Calculated properties

Within optB86b-vdW, SrBi2S6 (P-31m) (+1% uniaxial strain along [1-100]) is found to have a density of states within about 0.2 eV of the Fermi level of 0.372 states/eV per atom. SrPb2Te3 (P-3m1) was studied in LDA, where its hole mass (harmonic mean over directions) equals 0.255 m_e. Within PET-MAD-S 1.6 (machine-learned potential), BiO2 (C2/c) (+2% [001] uniaxial strain) is found to have a volume of 14.4 Å³ per atom. When unstrained BiO2 (C2/c) is measured, the volume is 13.98 Å³/atom (diffraction). NiPt3Sb4Sc4 (P-43m) was studied in PBEsol, where its energy of formation equals -1.12 eV per atom.